PbTi$_{2}$SnS$_{6}$ (P4/mmm) by PBEsol → cell volume per atom 20.7 Å^3/atom
rocksalt BaSe (Fm$\bar{3}$m), +1.6% biaxial strain in the (001) plane by PBE → cell volume per atom 38.1 Å^3/atom [lab value: unstrained BaSe (Fm-3m): volume 35.94 Å³/atom (diffraction)]
AgGaTe2 (R-3m) by PET-OMat-S (machine-learned potential) → cell volume per atom 25.3 Å^3/atom [lab value: AgGaTe2 (I-42d): volume 29.51 Å³/atom (diffraction)]
LiGaCl4 (C2/m) by PET-OMat-S+D3(BJ) (machine-learned potential) → cell volume per atom 21.0 Å^3/atom
rock-salt TiN (Fm-3m) by LDA → cell volume per atom 9.1 Å^3/atom [lab value: volume 9.51 Å³/atom (diffraction)]
Ti2GeSi3 (C2) by PET-OMat-S (machine-learned potential) → cell volume per atom 14.6 Å^3/atom
Ba$_{3}$Al$_{2}$TiO$_{8}$ (Cm), +1% biaxial strain in the (001) plane by PBEsol → cell volume per atom 14.8 Å^3/atom
ilmenite (TiFeO$_{3}$) by PBE → cell volume per atom 10.5 Å^3/atom [lab value: volume 10.53 Å³/atom (diffraction)]
hexagonal close-packed Ti by SCAN → cell volume per atom 17.2 Å^3/atom [lab value: volume 17.66 Å³/atom (diffraction)]
wurtzite BeO (P6$_{3}$mc), +2.4% biaxial strain in the (10-10) plane by r2SCAN → cell volume per atom 7.1 Å^3/atom [lab value: unstrained BeO (P63mc): volume 6.90 Å³/atom (diffraction)]
NaAg$_{2}$ (Fd$\bar{3}$m), at 2.5 GPa by PBEsol → cell volume per atom 19.4 Å^3/atom [lab value: NaAg2 (Fd-3m) at ambient pressure: volume 20.72 Å³/atom (diffraction)]
CsHgAs$_{3}$O$_{6}$ (R3) by PBEsol → cell volume per atom 20.0 Å^3/atom
TaNbC$_{2}$ (P$\bar{6}$m2), -0.8% biaxial strain in the (0001) plane by PBEsol → cell volume per atom 12.7 Å^3/atom
TiTa$_{2}$NbSi$_{8}$ (Pmm2) by MACE-MPA-0 (machine-learned potential) → cell volume per atom 14.6 Å^3/atom
PdNi$_{3}$Si$_{4}$ (Pm), -3% biaxial strain in the (001) plane by GFN1-xTB (tight binding) (remark: doubtful: it relaxed to a cell whose proportions differ from the given one's by over 8%) → cell volume per atom 14.2 Å^3/atom
Sr$_{2}$AlNbO$_{6}$ (P4/mmm), +1.6% biaxial strain in the (001) plane by CHGNet 0.3.0+D3(BJ) (machine-learned potential) → cell volume per atom 12.5 Å^3/atom
CdSnO2 (P4mm) by rev-vdW-DF2 (remark: doubtful) → cell volume per atom 17.4 Å^3/atom
Sr$_{2}$B$_{2}$CrO$_{7}$ (P$\bar{4}$2$_{1}$m) by PBE+U → cell volume per atom 12.1 Å^3/atom
SmCr2Mn5C2 (Cmmm) by PBE → cell volume per atom 11.3 Å^3/atom
Ti$_{5}$Te$_{4}$ (I4/m) by MACE-MPA-0 (machine-learned potential) → cell volume per atom 21.8 Å^3/atom [lab value: volume 21.65 Å³/atom (diffraction)]
SnGeSb$_{4}$Te$_{8}$ (R$\bar{3}$m) by rVV10 → cell volume per atom 33.3 Å^3/atom
L12 AuPd$_{3}$ by revPBE → cell volume per atom 16.4 Å^3/atom
InBSb$_{2}$ (R3m) by PBE → cell volume per atom 26.8 Å^3/atom
CsGaS$_{2}$-mC16, -0.5% uniaxial strain along [010] by PBE → cell volume per atom 33.1 Å^3/atom [lab value: unstrained CsGaS2 (C2/c): volume 30.83 Å³/atom (diffraction)]